Simulation summary

[DFT (PBE)] magnesium germanium nitride (R3m), (0001)-plane biaxial strain: -2.4%: V/N = 11.9 Å^3/atom
[DFT (PBEsol)] Rb1 S2 (I4/mmm): V/N = 29.1 Å^3/atom
[rev-vdW-DF2] rock-salt lanthanum phosphide (Fm-3m): V/N = 27.6 Å^3/atom; vs lab value: volume 27.18 Å³/atom (diffraction)
[DFT (PBEsol)] defect chalcopyrite cadmium thiogallate, under an applied pressure of 3 GPa: V/N = 20.8 Å^3/atom; vs lab value: CdGa2S4 (I-4) at ambient pressure: volume 22.37 Å³/atom (diffraction)